First-principles data

According to SevenNet-0 (machine-learned potential), AlB2 in P6/mmm (+3% uniaxial strain along [11-20]) has a cell volume per atom of 9 Å3/atom.
At the r2SCAN meta-GGA level, Ba$_2$PbZr$_3$O$_9$ in C2 (+1.2% biaxial strain in the (100) plane) (remark: doubtful) shows a reciprocal of the direction-averaged inverse hole effective mass of 1.472 m_0.
At the DFT-LDA level, ordered Mg$_{0.5}$Cd$_{0.5}$Te in P$\bar{4}$m2 shows a Debye temperature from elastic wave velocities of 172.2 K.
According to HSE06 hybrid DFT, cubic antiperovskite Ca3GeO in Pm-3m (remark: doubtful: it includes the strain energy of another functional's geometry) has an E$_f$ of -1.6 eV per atom.
At the DFT (PBEsol) level, Ni$_5$Pd in P4/mmm shows a magnetic moment of 0.6 μ_B/atom.
According to DFT (PBEsol), γ-MnS in P6$_3$mc (spins parallel) has a calculated electronic band gap of 0.0 eV.
At the rev-vdW-DF2 level, MoPt2S6 in C2/m shows a magnetic moment of 0.2 μ_B/atom.
According to DFT (PBEsol), Ru3Te2 in R32 has a lowest optical-branch frequency at the BZ center (negative for an imaginary mode) of -57.38 cm-1.
According to DFT (PBEsol), La$_4$Al$_3$ in R$\bar{3}$ (remark: without LO-TO splitting) has a maximum zone-center phonon frequency (no LO-TO splitting) of 235 cm-1.
At the PET-OMat-S (machine-learned potential) level, Mg$_2$GeSe$_4$ in Fd$\bar{3}$m (-0.75% biaxial strain in the (001) plane) shows an E$_{strain}$ of 0.691 meV per atom and an avg. in-plane stress (+ = tension) of -0.644 GPa.
At the r2SCAN meta-GGA level, YSc$_2$Hf$_3$N$_6$ in C2/m (+3% biaxial strain in the (010) plane, other dimensions held) shows a ⟨d$_{NN}$⟩ of 2.272 Å, a d$_{min}$(N–first shell) of 2.225 Å and a distance from N to its farthest first-shell neighbor of 2.438 Å.
At the BLYP level, AgAl$_2$S$_4$ in P$\bar{4}$2m (+0.5% biaxial strain in the (001) plane) shows a calculated electronic band gap of 0.0 eV.
At the r2SCAN+SOC level, Au$_4$Ga$_3$Bi$_3$ in P3m1 (+1% biaxial strain in the (0001) plane, other dimensions held) shows a density of states N(E) averaged over approximately E$_F$ ± 0.2 eV of 0.398 states/eV per atom.
At the DFT (PBEsol) level, hexagonal HfB$_2$ (+2% uniaxial strain along [1-100]) shows a calculated electronic band gap of 0.0 eV. In the lab, unstrained HfB2 (P6/mmm) shows a band gap of 0 eV (a metal, no gap).
According to MACE-MPA-0 (machine-learned potential), Li$_2$MnCl$_4$ in I$\bar{4}$2m (remark: without LO-TO splitting) has a maximum zone-center phonon frequency (no LO-TO splitting) of 310 cm-1.
At the HSE06 hybrid DFT level, CsSrCaO$_6$Br in R3 shows an electron effective mass m* of 0.78 m_0.
According to DFT-LDA, U$_2$Ni$_2$In in P4/mbm (+2.4% biaxial strain in the (001) plane, other dimensions held) has a magnetic moment of 0.4 μ_B/atom.
According to DFT (PBEsol), TiAg$_6$Al$_5$ in Cmmm (+1% biaxial strain in the (001) plane) has a calculated electronic band gap of 0.0 eV.
According to DFT (PBEsol), Co$_8$Ag in I4/mmm has a lowest optical-branch frequency at the BZ center (negative for an imaginary mode) of -128.0 cm-1.
According to PBEsol+DMFT, Co$_3$In$_2$ in P$\bar{3}$m1 has a maximum long-time d-shell magnetic moment in the paramagnetic phase of 1.686 μ_B and an instantaneous d-shell moment (maximum over sites) of 1.907 μ_B.
According to r2SCAN meta-GGA, HfSn$_3$O$_8$ in P2 (at 12 GPa) has an a-axis length of 4.749 Å, a lattice parameter b of 5.586 Å, a length of lattice vector c of 5.127 Å, a volumetric mass density of 8.091 g/cm^3, a ⟨d$_{NN}$⟩ of 1.998 Å and a d$_{min}$(Sn–first shell) of 1.986 Å.
According to PET-OMat-S (machine-learned potential), Mo$_3$Au$_5$ in Pmm2 has a G$_{VRH}$ of 47.82 GPa, an aggregate Young's modulus Y (VRH) of 129.8 GPa, a Hill-averaged Poisson ratio of 0.357, a longitudinal sound velocity v$_l$ (polycrystalline) of 3.745 km s⁻¹, an aggregate shear-wave velocity V$_S$ of 1.766 km s⁻¹ and a Debye temperature from elastic wave velocities of 229.1 K.
According to PET-OMAD-S (machine-learned potential), BaCa3Mg4Bi4H4 in I4mm has an E$_f$ of -0.6 eV per atom.
At the r2SCAN+D3(BJ)+SOC level, ordered Cd$_2$Se$_{0.5}$S$_{0.5}$Po in Ama2 (remark: doubtful: it includes the strain energy of another functional's geometry) shows an E$_f$ of -0.5 eV per atom.
According to vdW-DF-C09, KAu$_2$P in I$\bar{4}$2d has an electron effective mass m* of 0.16 m_0.
At the SCAN+rVV10 level, PN2Br5 in P1 (remark: doubtful) shows a reciprocal of the direction-averaged inverse hole effective mass of 1.853 m_0.
According to HSE06 hybrid DFT, LiNi$_2$Al in P4/mmm has a density of states N(E) averaged over approximately E$_F$ ± 0.2 eV of 0.375 states/eV per atom and an average electron speed at the Fermi level of 5.879 10⁵ m/s.
According to r2SCAN meta-GGA, WHfO4 in P213 has an E$_f$ of -2.3 eV per atom.
At the HSE06 hybrid DFT level, Ru$_4$CoIr$_7$ in C2 (remark: doubtful: it includes the strain energy of another functional's geometry) shows an E$_f$ of 0.1 eV per atom.
At the TASK level, post-perovskite MgGeO$_3$ (at 2 GPa) shows a calculated electronic band gap of 4.8 eV. Experimentally, MgGeO3 (Pbca) at ambient pressure has an optical gap of 5.68 eV (polycrystal, 295 K, diffuse reflectance).
According to DFT (PBEsol), Cd$_5$Hg$_2$Te$_7$ in R3m (+3% biaxial strain in the (0001) plane) has a cell volume per atom of 36 Å3/atom.
At the rSCAN level, W (-1.5% uniaxial strain along [111]) shows a density of states N(E) averaged over approximately E$_F$ ± 0.2 eV of 0.442 states/eV per atom and an average electron speed at the Fermi level of 8.273 10⁵ m/s.